Calculated properties

[GGA-PBE] InAlAsSb [R3m]: volume = 29.9 Å³ per atom
[LDA] shandite Ni3Sn2S2, at 10 GPa: volume = 14.1 Å³ per atom; vs observed: Ni3Sn2S2 (R-3m) at ambient pressure: volume 16.19 Å³/atom (diffraction)
[PBE+D3(BJ)] WMo2S6 [Cm], uniaxially strained by +0.75% along [010]: volume = 17.3 Å³ per atom
[GGA-PBE] Pb2TiNbO6 [P4/mmm], -0.75% biaxial strain in the (001) plane: volume = 13.0 Å³ per atom